Calculated properties

crystal  symmetry  system  functional  remark  result  observed
Ta₂Co  I4/mcm  -  PBEsol  -  density of states within about 0.2 eV of the Fermi level 0.833 states/eV per atom  -
Hf₄RhIn  P4/mmm  -  TPSS  -  density of states within about 0.2 eV of the Fermi level 0.680 states/eV per atom  -
W₂SiC  Imm2  -  LDA  -  density of states within about 0.2 eV of the Fermi level 0.251 states/eV per atom; mean Fermi velocity 4.538 10⁵ m/s  -
Si₇C  Amm2  -  HSEsol  -  density of states within about 0.2 eV of the Fermi level 0.033 states/eV per atom  -
MgY₂Rh₂  Immm  -  r2SCAN  -  density of states within about 0.2 eV of the Fermi level 0.501 states/eV per atom  -
MoPd₄  I4/m  -  LDA  -  density of states within about 0.2 eV of the Fermi level 0.795 states/eV per atom  -
VNbC₂  Pmm2  -  LDA  -  density of states within about 0.2 eV of the Fermi level 0.956 states/eV per atom; mean Fermi velocity 2.660 10⁵ m/s  -
Cr₃Ga  Fm-3m  -  HSE06  -  density of states within about 0.2 eV of the Fermi level 0.335 states/eV per atom; spin polarisation near the Fermi level -20.17 %; largest spin moment on one atom 3.694 μB  -
ZrTiSe₂Te₂  P3m1  uniaxial strain ∥ [11-20]: +1%, transverse dimensions constant  LDA  -  density of states within about 0.2 eV of the Fermi level 0.349 states/eV per atom  -
Al2Pd3Zn  P4/mmm  on the lattice of Mg2Pd3Zn  r2SCAN  -  density of states within about 0.2 eV of the Fermi level 0.408 states/eV per atom  -
Ru₅Ge  P2/m  +1% uniaxial deformation along [010]  r2SCAN+SOC  -  density of states within about 0.2 eV of the Fermi level 1.036 states/eV per atom; energy relative to the unstrained cell 1.024 meV/atom; uniaxial stress, positive in tension 2.412 GPa  -
Cu₂SnTe₃  Imm2  -  r2SCAN+SOC  -  density of states within about 0.2 eV of the Fermi level 0.093 states/eV per atom  -
Zr2InN  R3m  -  LAK  -  density of states within about 0.2 eV of the Fermi level 0.415 states/eV per atom; mean Fermi velocity 4.445 10⁵ m/s  -
BaAg₂PtSi  I4mm  -  PBEsol  -  density of states within about 0.2 eV of the Fermi level 0.516 states/eV per atom; Drude plasma energy (mean over directions) 4.396 eV; Drude plasma energy (in the basal plane) 4.369 eV; Drude plasma energy (along c) 4.447 eV; resistivity times mean free path, ρλ (mean over directions) 14.66 10⁻¹⁶ Ω m²; resistivity times mean free path, ρλ (in the basal plane) 14.57 10⁻¹⁶ Ω m²  -
YAg2In4  P4/mmm  -  r2SCAN+rVV10  -  density of states within about 0.2 eV of the Fermi level 0.388 states/eV per atom  -
BaPt₃  R-3m  -1.5% uniaxial deformation along [11-20]  BEEF-vdW  -  density of states within about 0.2 eV of the Fermi level 0.609 states/eV per atom; mean Fermi velocity 5.306 10⁵ m/s; energy relative to the unstrained cell 3.219 meV/atom; uniaxial stress, positive in tension -2.709 GPa  -
Hf2Pd3Ag  P4mm  -0.5% uniaxial strain along [001]  r2SCAN  -  density of states within about 0.2 eV of the Fermi level 0.341 states/eV per atom; energy relative to the unstrained cell 0.230 meV/atom; uniaxial stress, positive in tension -0.974 GPa  -
PdNb2S4Se2  C2/m  +0.5% uniaxial strain along [010]  rVV10  -  density of states within about 0.2 eV of the Fermi level 0.177 states/eV per atom; energy relative to the unstrained cell 0.257 meV/atom; uniaxial stress, positive in tension 0.725 GPa  -
CaMgYZn  P4mm  -  LDA  doubtful  density of states within about 0.2 eV of the Fermi level 0.888 states/eV per atom  -
Fe₃Ga  Immm  +1% uniaxial deformation along [010]  LDA (VWN)  -  density of states within about 0.2 eV of the Fermi level 0.815 states/eV per atom; mean Fermi velocity 2.845 10⁵ m/s; spin polarisation near the Fermi level -26.70 %; largest spin moment on one atom 2.276 μB  unstrained Fe3Ga (Fm-3m): ordered moment = 2.5 μB (for Fe)
Ta5Pd2  I4/mmm  -  PBEsol  -  density of states within about 0.2 eV of the Fermi level 0.824 states/eV per atom  -
TaTiSi4  Cm  -  WC  -  density of states within about 0.2 eV of the Fermi level 0.440 states/eV per atom  -
Hf₂MnIr  Fm-3m  -  r2SCAN+rVV10  -  density of states within about 0.2 eV of the Fermi level 0.157 states/eV per atom  -
NiAs-type ScTe  P6₃/mmc  biaxial ε_∥ = -2%, (11-20) plane  LDA  -  density of states within about 0.2 eV of the Fermi level 0.767 states/eV per atom; energy relative to the unstrained cell 8.071 meV/atom; mean in-plane stress, positive in tension -2.634 GPa  -
HfAu₂  I4/mmm  -  r2SCAN  -  density of states within about 0.2 eV of the Fermi level 0.488 states/eV per atom; mean Fermi velocity 3.248 10⁵ m/s; Drude plasma energy (mean over directions) 3.175 eV; Drude plasma energy (in the basal plane) 3.332 eV; Drude plasma energy (along c) 2.836 eV; resistivity times mean free path, ρλ (mean over directions) 20.43 10⁻¹⁶ Ω m²  -
hexagonal Sb₂Te  -  biaxial ε_∥ = +1%, (0001) plane  r2SCAN+D3(BJ)  -  density of states within about 0.2 eV of the Fermi level 0.065 states/eV per atom; energy relative to the unstrained cell 1.467 meV/atom; mean in-plane stress, positive in tension 0.761 GPa  -
VZrCrRu  P4mm  -  LAK  doubtful  density of states within about 0.2 eV of the Fermi level 0.744 states/eV per atom; mean Fermi velocity 3.054 10⁵ m/s; spin polarisation near the Fermi level -68.61 %; largest spin moment on one atom 2.197 μB  -
Ti₃WC₃N  R3m  -  r2SCAN  -  density of states within about 0.2 eV of the Fermi level 0.336 states/eV per atom  -
TaWN  P4/nmm  -  optPBE-vdW  -  density of states within about 0.2 eV of the Fermi level 0.263 states/eV per atom  -
Zn₂Al  C2/m  -  r2SCAN+SOC  -  density of states within about 0.2 eV of the Fermi level 0.290 states/eV per atom  -
LaCoNiB₂  I-4m2  -  AM05  -  density of states within about 0.2 eV of the Fermi level 0.460 states/eV per atom  -
Ga₃AlNSb₃  Cm  -  PBEsol  -  density of states within about 0.2 eV of the Fermi level 0.190 states/eV per atom  -